Simulation summary

## Sr2Pd4P3 [I-4m2], (114) slab
DFT (r2SCAN) results
work function Φ: 3.73 eV

## GaSiAs [Imm2]
DD-RSH-CAM with spin-orbit coupling results
calculated DD-RSH-CAM direct–fundamental gap difference Eg,dir − Eg: 0.46 eV

## Y3RuAl3Si2 [P-62m]
anisotropic Eliashberg theory in r²SCAN results
anisotropic Eliashberg Tc (r2SCAN, with any spin-orbit correction): 0.0 K

## Gd3AlO [Pm-3m], (111) slab
DFT (r2SCAN) results
work function Φ: 3.53 eV

## Ti2MnFe3 [P63/mmc]
DFT (r2SCAN) results
density: 6.51 g/cm^3
signed distance to the hull of all other phases (positive above): 11 meV/atom
cohesive energy Ec: 4.61 eV per atom
density of states at the Fermi level: 0.47 per eV per atom

## double perovskite tricalcium tungstate, (11-1) slab
DFT (r2SCAN) results
E_surf: 1.19 J/m^2

## Hf3CuO [Cmcm]
DFT (r2SCAN) results
shear modulus μ: 83 GPa
Young modulus: 214 GPa

## CaLa2PtO6 [P21/c]
DFT (r2SCAN) results
net spin moment: 0.00 μ_B/atom

## CaCuN [P4/mmm]
hybrid DFT (HSE06) results
calculated smallest direct gap: 1.13 eV

## Cu3Ga3SiTe8 [P-4]
hybrid DFT (HSE06) results
calculated band gap: 1.63 eV

## Ti8Si [I4/mmm]
DFT (r2SCAN) results
net spin moment: 0.00 μ_B/atom

## LiZn2F5 [C2/c]
DFT (r2SCAN) results
density: 4.40 g/cm^3
signed distance to the hull of all other phases (positive above): 28 meV/atom
cohesive energy Ec: 3.82 eV per atom

## CuAl5Te8 [P-42m]
r²SCAN+rVV10 results
calculated band gap: 1.16 eV

## La5AlSi2O13 [Pm]
DFT (r2SCAN) results
κph,a (300 K, r2SCAN BTE): 1.53 W m⁻¹ K⁻¹
κ_lat,b (300 K, BTE, r2SCAN): 1.35 W m⁻¹ K⁻¹
κL along c at 300 K (r2SCAN-BTE): 1.50 W m⁻¹ K⁻¹
Λ50 at 300 K (phonon BTE, r2SCAN): 21.4 nm
isotope-pure κph at T = 300 K, averaged over directions (BTE, r2SCAN): 1.45 W m⁻¹ K⁻¹
four-phonon scattering rate of heat-carrying phonons normalized to their total rate at 300 K (Boltzmann equation, r2SCAN functional): 14.7 %

## wolframite nickel tungstate
r²SCAN+U results
Λ50 (r2SCAN+U phonon BTE, 300 K): 37.9 nm
4-phonon to total scattering rate ratio τ_4ph⁻¹/τ_tot⁻¹ for heat-carrying modes (phonon BTE, r2SCAN+U, 300 K): 3.5 %

## cubic barium stannate
hybrid DFT (HSE06) results
calculated band gap: 2.61 eV
measured: band gap 2.95 eV (cubic perovskite, single crystal, optical transmission)

## MnGe2Se4 [R-3m]
DFT (r2SCAN) results
atomic volume: 22.5 Å³/atom

## Ca3InN3 [P63/m]
DD-RSH-CAM with spin-orbit coupling results
calculated band gap: 1.68 eV

## Sc6FeSb2 [P-62m]
DFT (r2SCAN) results
largest local moment: 2.37 μ_B
magnetisation μ0M: 0.04 T
magnitude of the spin polarisation P at the Fermi energy: 56 %
energy of the lowest non-ferromagnetic order relative to the ferromagnetic state: 21 meV per magnetic atom

## Lu6WO12 [R-3], temperature: 300
DFT (r2SCAN) results
κL along c at 300 K (r2SCAN-BTE): 4.85 W m⁻¹ K⁻¹

## ScGa3N4 [Cm]
Boltzmann equation in r²SCAN results
r2SCAN coherence fraction κC/(κP + κC) at 300 K: 0.18 %
lattice thermal conductivity anisotropy ratio κ_max/κ_min at 300 K (BTE, r2SCAN): 1.49
κ_lat along the lowest-conductivity axis (T = 300 K, BTE, r²SCAN): 54.17 W m⁻¹ K⁻¹
mean relative phonon linewidth at 300 K (r2SCAN): 0.4 %
average κL at 300 K (BTE, r2SCAN): 65.87 W m⁻¹ K⁻¹

## β-MgMoO4 [C2/m]
DFT (r2SCAN) results
high-frequency dielectric constant ε∞: 3.17
minimum optical phonon frequency at q = 0: 41 cm⁻¹
max. Gamma-point phonon frequency (incl. LO/TO splitting): 1025 cm⁻¹
average frequency ω_avg of the polar lattice vibrations: 319 cm⁻¹

## 3R-LaCuO2
r²SCAN with independent particles and HSE06's gap, at 589 nm results
birefringence Δn at 589 nm for a photon energy below the direct gap: 0.154
index of refraction at λ = 589 nm (if hν is below the direct bandgap): 2.12

## GaCrSbO6 [P42nm]
Boltzmann equation in the hybrid HSE06 results
remark: without scattering by spins
ratio of κL along the most conductive direction to that along the least conductive at 300 K (Boltzmann transport, HSE06): 1.04
min. principal κL (300 K, BTE, HSE06): 14.61 W m⁻¹ K⁻¹
HSE06 lattice thermal conductivity κ_lat at 300 K, averaged over x, y and z: 14.79 W m⁻¹ K⁻¹

## Rb3Au3As2 [R-3m]
PBEsol, with HSE06's band energies results
relative contribution of acoustic modes to the resistivity of holes, to the nearest 5%: 5 %
hole momentum relaxation time: 4 fs
μh along c (tetragonal, trigonal or hexagonal): 11 cm² V⁻¹ s⁻¹
full-matrix-element hole mobility along the axis where it is largest: 11 cm² V⁻¹ s⁻¹
magnitude of the Seebeck coefficient at a hole concentration of 10¹⁸ cm⁻³ in that model: 580 uV/K
valence-band DOS mass m*_DOS based on HSE06 band energies: 2.94 m₀

## TaMn [Pm-3m]
DFT (r2SCAN) results
E_f: -0.13 eV per atom

## NaGaTeO5 [C2/c]
r²SCANh results
calculated smallest direct gap: 3.61 eV
density: 5.08 g/cm^3
signed distance to the hull of all other phases (positive above): -2 meV/atom

## NaY(SeO3)2 [Pna21], (010) slab
DFT (r2SCAN) results
E_surf: 0.41 J/m^2

## LiMnVO4 [Cmcm], temperature: 300, grain: 50, mass of: Li, mass: 63.5
Boltzmann equation in PET-OMat, on a structure that the potential relaxed and DFT didn't, with Li's mass set to 63.5 results
wave-like tunneling fraction of κL at 300 K from the Boltzmann transport equation with a machine learning potential and one element's atomic mass altered: 14.74 %
four-phonon scattering fraction for heat-carrying phonons at 300 K (BTE, MLIP, one element's mass changed): 14.0 %
Λ50 at 300 K (phonon BTE, MLIP, mass of one element changed): 13.4 nm
a-axis phonon thermal conductivity κph at T = 300 K (Boltzmann transport, machine-learned force field, one element's mass artificially changed): 2.05 W m⁻¹ K⁻¹
κL along b at 300 K (BTE, MLIP, one element's mass modified): 2.95 W m⁻¹ K⁻¹
lattice thermal conductivity along the c axis at 300 K (BTE, machine-learning potential) with the atomic mass of one element changed: 3.23 W m⁻¹ K⁻¹

## BiSiTe3 [P-31m]
r²SCAN+rVV10 results
shear modulus μ: 13 GPa
Young modulus: 32 GPa

## Ag2ZnGeTe4 [I-4]
r²SCAN+rVV10 results
B0: 49 GPa

## MnPd2 [Pnma]
DFT (r2SCAN) results
density: 9.98 g/cm^3
signed distance to the hull of all other phases (positive above): -14 meV/atom
cohesive energy Ec: 4.26 eV per atom
density of states at the Fermi level: 0.20 per eV per atom